Simulation summary

| Crystal | Symmetry | Functional | Remark | Result | observed |
|---|---|---|---|---|---|
| pyrite-type MnTe2 | Pa-3 | PBE0 | - | m<sub>spin</sub>(Mn) 4.55 μ_B | ordered moment 5 μB (cubic, for Mn, 4.2 K) |
| NiAs-type MnAs | - | SCAN | - | m<sub>spin</sub>(Mn) 3.69 μ_B; m<sub>spin</sub>(As) 0.22 μ_B | ordered moment 3.4 μB (NiAs type, for Mn), ordered moment 0.23 μB (NiAs type, for As, antiparallel to Mn moment, ferromagnetic state, neutron diffraction) |
| α-MnS | Fm-3m | DFT-PBEsol | - | m<sub>spin</sub>(Mn) 2.98 μ_B | ordered moment 5 μB (α, for Mn, 4.2 K) |
| L21 Mn<sub>2</sub>VGa | - | DFT-PBE | - | m<sub>spin</sub>(Mn) 1.40 μ_B; m<sub>spin</sub>(V) 0.77 μ_B | ordered moment 1.28 μB (for Mn, with roughly 8% anti-site disorder, at 6 K, by neutron diffraction), ordered moment 0.7 μB (for V, with roughly 8% anti-site disorder, at 6 K, by neutron diffraction) |
| Mn2ZnAs2 | P-3m1 | B3LYP | - | m<sub>spin</sub>(Mn) 4.18 μ_B | - |
| half-Heusler MnIrSn | - | PBE+D3 | - | m<sub>spin</sub>(Mn) 3.43 μ_B | - |
| BaMn2P2 | I4/mmm | AM05 | - | m<sub>spin</sub>(Mn) 1.31 μ_B | ordered moment 4.2 μB (ThCr2Si2-type tetragonal, powder, for Mn, neutron diffraction) |
| Heusler Cu<sub>2</sub>MnIn | - | HSEsol | - | m<sub>spin</sub>(Mn) 4.27 μ_B | - |
| cubic perovskite KMnF3 | Pm-3m | HSEsol | - | m<sub>spin</sub>(Mn) 4.21 μ_B | ordered moment 5 μB (perovskite, for Mn) |
| Mn<sub>3</sub>Sn | P6<sub>3</sub>/mmc | HSEsol | - | m<sub>spin</sub>(Mn) 4.29 μ_B | ordered moment 3 μB (hexagonal, AB-stacked breathing kagome, for Mn, neutron diffraction) |
| AlB2-type MnB<sub>2</sub> | P6/mmm | DFT (r2SCAN) | - | m<sub>spin</sub>(Mn) 2.90 μ_B | ordered moment 2.6 μB (powder, for Mn, neutron diffraction) |
| hexagonal Mn5Si3 | P63/mcm | B3LYP | - | m<sub>spin</sub>(Mn) 3.50 μ_B | ordered moment 2.3 μB (for Mn, the largest of the sites' moments) |
| jacobsite (MnFe<sub>2</sub>O<sub>4</sub>) | - | r2SCAN0 | - | m<sub>spin</sub>(Mn) 4.03 μ_B; m<sub>spin</sub>(Fe) 4.10 μ_B | ordered moment 4.6 μB (spinel, for Mn, 4.2 K, tetrahedral A site, neutron diffraction), ordered moment 3.78 μB (spinel, for Fe, 300 K, octahedral B site, neutron diffraction) |
| Mn2Mo3O8 | P63mc | rVV10 | - | m<sub>spin</sub>(Mn) 3.85 μ_B; m<sub>spin</sub>(Mo) 0.02 μ_B | ordered moment 4.2 μB (for Mn, 2 K, neutron powder diffraction) |
| BiMnO3 | C2/c | vdW-DF2 | - | m<sub>spin</sub>(Mn) 3.29 μ_B | BiMnO3 (monoclinic perovskite, C2): ordered moment 3.2 μB (for Mn, 20 K, neutron powder diffraction) |
| MnB<sub>4</sub> | P2<sub>1</sub>/c | r2SCANh | - | m<sub>spin</sub>(Mn) 0.84 μ_B | - |
| Sm<sub>2</sub>Mn<sub>3</sub>Sb<sub>4</sub>S<sub>12</sub> | C2/m | MS2 | 4f moments left out | m<sub>spin</sub>(Mn) 4.19 μ_B | - |
| K<sub>2</sub>Mn(SO<sub>4</sub>)<sub>2</sub>·2H<sub>2</sub>O | P-1 | PBE0 | - | m<sub>spin</sub>(Mn) 4.30 μ_B | - |
| chalcopyrite MnGeP<sub>2</sub> | - | DFT (r2SCAN) | - | m<sub>spin</sub>(Mn) 3.91 μ_B | - |
| tetragonal Mn<sub>2</sub>B | - | vdW-DF-cx | - | m<sub>spin</sub>(Mn) 0.80 μ_B; m<sub>spin</sub>(B) 0.00 μ_B | - |
| h-YMnO<sub>3</sub> | P6<sub>3</sub>cm | r2SCAN0 | - | m<sub>spin</sub>(Mn) 3.28 μ_B | ordered moment 3.3 μB (for Mn, 10 K, neutron powder diffraction) |
| pyrite-type MnSe<sub>2</sub> | - | vdW-DF2 | - | m<sub>spin</sub>(Mn) 4.15 μ_B | ordered moment 5 μB (cubic, for Mn, 4.2 K) |
| 2-MnP4 | P-1 | r2SCAN+rVV10 | - | m<sub>spin</sub>(Mn) 0.00 μ_B | - |
| full-Heusler Mn<sub>2</sub>VAl | - | HSEsol | - | m<sub>spin</sub>(Mn) 3.79 μ_B; m<sub>spin</sub>(V) 2.39 μ_B | ordered moment 1.5 μB (for Mn, give or take 0.3, by neutron diffraction), ordered moment 0.9 μB (for V, by neutron diffraction) |
| Mn<sub>3</sub>O<sub>4</sub> | I4<sub>1</sub>/amd | r2SCAN+rVV10 | - | m<sub>spin</sub>(Mn) 3.89 μ_B | ordered moment 3.17 μB (hausmannite, for Mn, 29 K, octahedral B' site) |
| ilmenite-type MnTiO<sub>3</sub> | - | MS2 | - | m<sub>spin</sub>(Mn) 4.00 μ_B | ordered moment 4.55 μB (I, for Mn, neutron diffraction) |
| orthopyroxene MnGeO<sub>3</sub> | - | DFT (r2SCAN) | - | m<sub>spin</sub>(Mn) 4.15 μ_B | ordered moment 4.37 μB (orthorhombic, for Mn, 1.1 K, Mn I site) |
| alpha-Mn<sub>2</sub>O<sub>3</sub> | Pbca | r2SCAN+rVV10 | - | m<sub>spin</sub>(Mn) 3.31 μ_B | ordered moment 3.5 μB (for Mn, 2 K, neutron powder diffraction) |
| joegoldsteinite (MnCr<sub>2</sub>S<sub>4</sub>) | - | vdW-DF3-opt2 | - | m<sub>spin</sub>(Mn) 3.77 μ_B; m<sub>spin</sub>(Cr) 2.50 μ_B | ordered moment 4.7 μB (powder, for Mn, 4.2 K, neutron diffraction), ordered moment 3 μB (powder, for Cr, 4.2 K, neutron diffraction) |
| BaMn<sub>2</sub>As<sub>2</sub> | I4/mmm | BEEF-vdW | - | m<sub>spin</sub>(Mn) 3.65 μ_B | ordered moment 3.88 μB (tetragonal ThCr2Si2-type, for Mn, 10 K, neutron powder diffraction) |
| α-MnMoO<sub>4</sub> | - | PBE+D3 | D3 may have made this false | m<sub>spin</sub>(Mn) 3.90 μ_B | - |
| Heusler Ru<sub>2</sub>MnGa | Fm-3m | PBE0 | - | m<sub>spin</sub>(Mn) 3.60 μ_B | - |